compound & symmetry & system & expt. & method & remark & highest zone-center phonon frequency [cm-1] \\
\hline
β-BeO & - & (110) in-plane biaxial strain of +4.5% & unstrained BeO (bromellite, P63mc): highest zone-centre phonon 1097 cm⁻¹ (Raman) & r²SCAN & without LO-TO splitting & 937 \\
ordered ScAs$_{0.75}$Sb$_{0.25}$ & Cmmm & - & - & PET-OMAD-S (machine-learned potential) & without LO-TO splitting & 284 \\
HfSnO4 & Cmmm & -1.5% biaxial strain in the (001) plane & - & GGA-PBEsol & without LO-TO splitting & 788 \\
Pt2SeS & Fmmm & - & - & PET-OMAD-S (machine-learned potential) & without LO-TO splitting & 396 \\
MgNiPd$_{2}$ intermetallic & P4/mmm & - & - & PET-OMat-S (machine-learned potential) & without LO-TO splitting & 293 \\
Ti$_{3}$FeRh$_{2}$ intermetallic & P4/mmm & - & - & HSE06 & doubtful: the cells may be in different spin or electronic states, so their differences needn't come from the stated change; without LO-TO splitting & 353 \\
BaLa$_{2}$Zn$_{2}$ intermetallic & Cmmm & with the lattice vectors of BaCa$_{2}$Zn$_{2}$ & - & GGA-PBEsol & without LO-TO splitting & 166 \\
strontium magnesium gold silicide (SrMgAu$_{2}$Si$_{2}$) & P$\bar{3}$m1 & - & - & r²SCAN & without LO-TO splitting & 277 \\
MoAs & P-6m2 & - & - & N12 & without LO-TO splitting & 312 \\
TiNb & Fd-3m & - & - & MACE-MPA-0 (machine-learned potential) & without LO-TO splitting & 219 \\
Al$_{4}$Se$_{4}$BrClI$_{2}$ & P1 & with the lattice vectors of Al$_{4}$Te$_{4}$BrClI$_{2}$ & - & r2SCAN+D3(BJ) & without LO-TO splitting & 537 \\
In$_{2}$AlNSb$_{2}$ & I$\bar{4}$m2 & - & - & PET-OMAD-S (machine-learned potential) & without LO-TO splitting & 378 \\
titanium tin platinum sulfide (TiSnPtS$_{6}$) & P3m1 & with the lattice vectors of HfSnPtS$_{6}$ & - & rVV10 & without LO-TO splitting & 336 \\
zirconium silicide (Zr$_{2}$Si) & I4/mcm & - & - & HSE06 & without LO-TO splitting & 342 \\
Ba2ZnWO6 & Fm-3m & - & highest zone-centre phonon 822 cm⁻¹ (powder, Raman) & HSE06 & without LO-TO splitting & 838 \\
Sr2SnO4 & Cmce & at 5 GPa & - & MACE-MPA-0 (machine-learned potential) & without LO-TO splitting & 766 \\
HfPtSi & P-62m & - & - & r²SCAN & without LO-TO splitting & 384 \\
ZrNbAs & I4/mmm & - & - & HSE06 & without LO-TO splitting & 289 \\
Zn2Hg4Se5Te & P3m1 & +3% biaxial strain in the (10-10) plane, other dimensions held & - & GGA-PBEsol & without LO-TO splitting & 196 \\
Ba3CaS4 & P4/mmm & - & - & PET-OMAD-S+D3(BJ) (machine-learned potential) & without LO-TO splitting & 290 \\
CsNa2RhCl6 & R-3 & - & - & GGA-PBEsol & without LO-TO splitting & 321 \\
Cu$_{2}$HgBrCl$_{2}$I & P1 & (001) in-plane biaxial strain of -0.8% & - & GGA-PBEsol & without LO-TO splitting & 245 \\
copper silicide (Cu$_{7}$Si) & Fm$\bar{3}$m & -1% axial strain in the [110] direction & - & PET-OMAD-S (machine-learned potential) & without LO-TO splitting & 284 \\
potassium lithium phosphide (KLi$_{2}$P) & R$\bar{3}$m & - & - & GGA-PBEsol & without LO-TO splitting & 462 \\
indium selenide (In$_{2}$Se) & P$\bar{3}$m1 & (11$\bar{2}$0) in-plane biaxial strain of -0.5% & - & GGA-PBEsol & without LO-TO splitting & 133 \\
ZrS3 & P21/m & -3% uniaxial strain along [010] & unstrained ZrS3 (P21/m): highest zone-centre phonon 525 cm⁻¹ (Raman) & PET-OMat-S+D3(BJ) (machine-learned potential) & without LO-TO splitting & 513 \\
AgHg2ScSe4 & I-42m & on the lattice of AgHg2AlSe4 & - & r²SCAN & without LO-TO splitting & 290 \\
CsInO2 & R-3m & - & - & PBEsol+D3 & without LO-TO splitting & 460 \\
indium tin sulfide (In$_{4}$SnS$_{3}$) & I4/mmm & - & - & HSE06 & without LO-TO splitting & 211 \\
ordered In$_{0.5}$Ga$_{0.5}$S & I4/mcm & - & - & r²SCAN & without LO-TO splitting & 397 \\
La2Cu & P-3m1 & - & - & HSE06 & without LO-TO splitting & 127 \\
Si$_{6}$CSn$_{2}$Ge$_{3}$ & C2 & +1.6% biaxial strain parallel to (001), zero out-of-plane strain & - & SevenNet-0 (machine-learned potential) & without LO-TO splitting & 550 \\